Calculated properties

1. antifluorite Mg2Ge: PBEsol bulk elastic modulus 53 GPa [experimental value: bulk modulus 54.6 GPa (single crystal, from measured single-crystal elastic constants)]
2. GeS, freestanding sheet: r2SCAN calculated E_g 1.57 eV